1. LaYS3 (P21/m): DFT-HSE06 theoretical Eg^dir 1.732 eV
2. Ca2SF2 (P-3m1): DFT-PBEsol theoretical Eg^dir 3.603 eV
3. Zn2MgS2Se (No. 44), (100) surface, 11.7-Å-thick slab: DFT-HSE06 theoretical Eg^dir 3.361 eV
4. InGa2Sb3 (Cmc21), (010) surface, 11.4 Å film: HISS theoretical Eg^dir 1.289 eV
5. Pb5SSe3Te (I4mm), (100) surface, 8.7 Å film: DFT-HSE06 theoretical Eg^dir 1.584 eV
6. Ra2Sn (Fm-3m), (111) surface, 14.7 Å film: r2SCAN+SOC theoretical Eg^dir 0.527 eV
7. Bi3Te2Se2 (C2/m), (110) surface, 8.3 Å film: r2SCAN+D4 theoretical Eg^dir 0.249 eV
8. CdI2 (No. 164), 2D sheet, 1-layer: TASK theoretical Eg^dir 3.838 eV [experimental value: CdI2 (P63mc): smallest direct gap 3.8 eV (at an unstated temperature, by optical reflectivity, on a single crystal)]
9. Ba2PbF6 (Immm), (100) surface, 8.6 Å film: DFT-HSE06 theoretical Eg^dir 6.326 eV
10. BaAgSeF (P4/nmm), (100) surface, 6.5 Å film: optPBE-vdW theoretical Eg^dir 0.842 eV
11. Sn5S6 (No. 12), (010) surface, 16.9-Å-thick slab: DFT-HSE06 theoretical Eg^dir 0.799 eV
12. In2PbF4 (I4/mmm), sheet, 4 layers: rVV10 theoretical Eg^dir 1.934 eV
13. Lu2TiO5 (Cmcm), (001) surface, 15.4 Å film: DFT-HSE06 theoretical Eg^dir 4.509 eV
14. ordered CdS0.2Te0.8 (No. 8), (010) surface, 6.8-Å-thick slab: DFT-HSE06 theoretical Eg^dir 2.288 eV
15. ZnWO4 (P21/c), (010) surface, 7.0 Å film: WC theoretical Eg^dir 2.085 eV
16. MoSeTe (No. 186), 2D sheet, 1-layer: evGW0@r2SCAN theoretical Eg^dir 2.169 eV